Calculated properties

r2SCAN run on rutile SnO2 finished: computed direct band gap = 1.732 eV; vs lab value: band gap = 3.7 eV (rutile, 0 K)
r2SCAN+rVV10 run on ordered Hg0.5Cd0.5Te in F-43m, no. 216 (remark: doubtful: it includes the strain energy of another functional's geometry) finished: formation energy = -0.32 eV atom⁻¹
PBE run on ordered SnS1.75Se0.25 in R3m, no. 160, uniaxial [0001] strain of +1% finished: lattice parameter a = 7.519 angstrom, lattice constant c = 18.41 angstrom, theoretical density = 4.300 g/cm^3, mean NN distance = 2.616 angstrom, shortest S–neighbor distance in the first coordination shell = 2.603 angstrom, maximum first-shell S–neighbour separation r_max = 2.616 angstrom
r2SCAN run on ordered Ta0.5Nb0.5Si2 in P2, no. 3 finished: lattice parameter a = 4.789 angstrom, cell length b = 8.291 angstrom, lattice constant c = 6.565 angstrom, theoretical density = 7.380 g/cm^3, mean NN distance = 2.569 angstrom, conventional unit cell angle β = 90.00 deg
PBE run on Rb2PtF6 in P-3m1, no. 164, +0.75% shear, axes [11-20] and [1-100] finished: computed band-gap energy = 2.61 eV
PBE run on SiO2 in Imma (remark: without LO-TO splitting) finished: ω_max(Γ) = 1214 cm-1; vs lab value: SiO2 (rutile (stishovite), P42/mnm): highest zone-centre phonon = 967 cm⁻¹ (Raman scattering)
PBE+D3(BJ) run on AlNbN2Br2 in Pm, no. 6, +0.5% isotropic strain within the (100) plane finished: volume = 17.4 A^3/atom
PET-OMat-S (machine-learned potential) run on MnSnTi2O6 in R3, no. 146 finished: volume = 11.9 A^3/atom
revTPSS run on CuAu-ordered Ga0.5Al0.5N, uniaxial [001] strain of +3%, laterally clamped finished: elastic strain energy = 7.797 meV per atom, uniaxial stress (+ tensile, − compressive) = 7.996 GPa
PW91 run on Ga4Al2PAs5 in Cm, no. 8 finished: volume = 23.3 A^3/atom
PET-MAD-S 1.6 (machine-learned potential) run on ordered Sn0.0625Ge0.1875Si0.75 in Cm, no. 8, +2.4% isotropic strain within the (100) plane finished: volume = 22.1 A^3/atom
SevenNet-0 (machine-learned potential) run on Sr3MgHF7 in Amm2, no. 38 finished: frequency of the lowest Γ-point optical mode (negative values denote imaginary frequencies) = -123.0 cm-1
SCAN run on La2PbS4 in I-42d finished: computed direct band gap = 2.620 eV
PBE+D3(BJ) run on HfSTe in R3m, no. 160, cell parameters taken from MoSTe finished: mean NN distance = 2.607 angstrom, average of the 6 shortest interatomic distances from the Hf site = 2.679 angstrom
PET-OMat-S (machine-learned potential) run on AgAuTcCl6 in R3, no. 146 (remark: doubtful: it includes the strain energy of another functional's geometry) finished: formation energy = -0.66 eV atom⁻¹
PBE run on LuSiGeNbO8 in I-4m2 finished: volume = 11.6 A^3/atom
PBE run on ZrCu2Cd in Fm-3m, no. 225 finished: bulk modulus = 115 GPa
LDA run on CdI2-type HfSe2, uniaxial [11-20] strain of -1.5%, laterally clamped (remark: without LO-TO splitting) finished: ω_max(Γ) = 223 cm-1
revTPSS run on TaSSe in P-6m2, no. 187 finished: density of states within about 0.2 eV of the Fermi energy = 0.780 states/eV per atom
PBEsol run on ScTaO4 in P-4m2, no. 115, under 9 GPa finished: computed direct band gap = 3.020 eV
PBEsol run on Ta2W2Mo in Fmm2, no. 42 finished: maximum first-shell Ta–neighbour separation r_max = 3.300 angstrom
PET-OMat-S (machine-learned potential) run on ScHfIr4 in F-43m, no. 216 (remark: without LO-TO splitting) finished: ω_max(Γ) = 255 cm-1
HSE06@PBE run on CdZn5O6 in P3m1, no. 156, -1.5% isotropic strain within the (0001) plane finished: computed band-gap energy = 1.69 eV
EAM (force field) run on hcp Cu in P6_3/mmc, no. 194 finished: total-energy difference E − E_I4/mmm = -25.28 meV per atom